Calculated properties

GGA-PBEsol gives BaPdGa in P4/nmm a ΔEf of -0.61 eV per atom.

r²SCAN gives La5YO9 in P31m an effective mass of electrons of 1.28 m_0.

r²SCANh predicts that hexagonal diamond elemental silicon (under +1.5% shear between [1-100] and [0001]) has a calculated Eg of 1.03 eV. Measurements on unstrained Si (4-layer polytype, P63/mmc) find a band gap of 1.2 eV (optical transmission).

LDA predicts that As4Se4I3Br in Cm has a hole eff. mass (directional harmonic avg.) of 1.008 m_0.

GGA-PBEsol predicts that Ga2Al3Sb5 in Cm has an atomic volume of 28.9 Å3/atom.

GGA-PBEsol predicts that GeSn4C in Cm (at 1.5 GPa) has a D(E) averaged from about 0.2 eV below to about 0.2 eV above EF of 0.141 states/eV per atom.

rVV10 gives GeSnS2Se2 in Cm (on the lattice of ZrSnS2Se2) (remark: without LO-TO splitting) a highest phonon wavenumber at q = 0 (without LO–TO splitting) of 284 cm^-1.

r²SCAN0 predicts that MgZnSSe in P-4m2 (+3% (001) biaxial strain, out-of-plane dimension fixed) has a calculated smallest direct gap of 3.971 eV.